Simulation summary

Compound & Symmetry & Case & Functional & Remark & Result & measured \\
\hline
BaMg$_2$Sb$_2$ & P$\bar{3}$m1 & - & N12 & - & calculated minimum direct energy gap 1.310 eV & - \\
NaKHgTe & F-43m & - & hybrid DFT (HSE06) & - & calculated minimum direct energy gap 1.890 eV & - \\
In$_5$AlAs$_6$ & P3m1 & -2.25% [1$\bar{1}$00] uniaxial strain & hybrid DFT (HSE06) & - & calculated minimum direct energy gap 0.618 eV; energy relative to the unstrained structure 3.704 meV atom⁻¹; longitudinal stress in uniaxial tension (+) or compression (−) -1.899 GPa & - \\
SrLaPSe & R3m & biaxially strained by -0.8% in the (0001) plane & DFT (LDA) & - & calculated minimum direct energy gap 1.066 eV & - \\
AgPbCl$_3$ & Pm & - & HISS & - & calculated minimum direct energy gap 4.813 eV & - \\
ZnGa$_2$GeN$_4$ & I$\bar{4}$2m & - & LAK & - & calculated minimum direct energy gap 2.488 eV & ZnGa2GeN4 (alloy, P63mc): band gap = 3.02 eV \\
Ga2S3 & Imm2 & - & DFT (r2SCAN) & - & calculated minimum direct energy gap 2.088 eV & Ga2S3 (Cc): band gap = 3.2 eV \\
YZn$_3$InO$_6$ & R3m & - & hybrid DFT (HSE06) & - & calculated minimum direct energy gap 2.441 eV & - \\
HfTiSn$_2$C$_4$ & P3m1 & biaxially strained by -3% in the (11$\bar{2}$0) plane & DD-RSH-CAM+SOC & - & calculated minimum direct energy gap 2.013 eV & - \\
Cd$_4$ZnSe$_2$Te$_3$ & Imm2 & - & hybrid DFT (HSE06) & - & calculated minimum direct energy gap 1.377 eV & - \\
Cs$_2$MgH$_4$ & I4/mmm & +2.4% (100) biaxial strain, out-of-plane dimension fixed & mTASK & - & calculated minimum direct energy gap 7.143 eV & - \\
CaF$_2$ & Pnma & - & r2SCAN+D4 & - & calculated minimum direct energy gap 8.777 eV & CaF2 (Fm-3m): smallest direct gap = 12.1 eV (far-UV reflectance) \\
LiTaSe$_3$ & R3c & - & DFT (LDA) & doubtful: the cells may differ in a second way, such as a distortion that only some of them made, so their differences needn't come from the stated change & calculated minimum direct energy gap 0.898 eV & - \\
Ga2Se3 & Pnma & - & hybrid DFT (HSE06) & - & calculated minimum direct energy gap 2.094 eV & Ga2Se3 (α, sphalerite, F-43m): smallest direct gap = 2.1 eV \\
BiTeI & C2/m & - & MS-PBEl & - & calculated minimum direct energy gap 1.293 eV & BiTeI (P-3m1): band gap = 0.38 eV \\
Cu2ZnGeTe4 & I-4 & +1% uniaxial strain along [100] & hybrid DFT (HSE06) & - & calculated minimum direct energy gap 0.718 eV & - \\
Cd4Be2STe5 & P3m1 & - & PBEsol+SOC & - & calculated minimum direct energy gap 0.272 eV & - \\
Sn$_2$Pb$_3$Se$_2$Te$_3$ & R3m & -2.4% [1$\bar{1}$00] uniaxial strain & PBEsol0 & - & calculated minimum direct energy gap 0.908 eV & - \\
AgBr$_3$ & R$\bar{3}$m & - & r2SCANh & - & calculated minimum direct energy gap 1.216 eV & - \\
3R-MoSe$_2$ & - & +1.5% [1$\bar{1}$00] uniaxial strain & HSE06+D3 & - & calculated minimum direct energy gap 1.920 eV; energy relative to the unstrained structure 2.400 meV atom⁻¹; longitudinal stress in uniaxial tension (+) or compression (−) 2.618 GPa & unstrained MoSe2 (P63/mmc): smallest direct gap = 1.57 eV (300 K, A exciton transition energy, exciton binding not added) \\
LiBTiO$_4$ & I$\bar{4}$ & - & hybrid DFT (HSE06) & - & calculated minimum direct energy gap 5.839 eV & - \\
GeSe$_2$ & P6$_3$mc & - & hybrid DFT (HSE06) & doubtful & calculated minimum direct energy gap 0.716 eV & GeSe2 (P21/c): band gap = 2.5 eV (crystalline) \\
RbNaLi$_2$Se$_2$ & P4mm & lattice fixed to that of RbNaLi$_2$S$_2$ & DFT (r2SCAN) & - & calculated minimum direct energy gap 2.783 eV & - \\
RbPbSbCl6 & P312 & at 1.5 GPa & hybrid DFT (HSE06) & - & calculated minimum direct energy gap 3.761 eV & - \\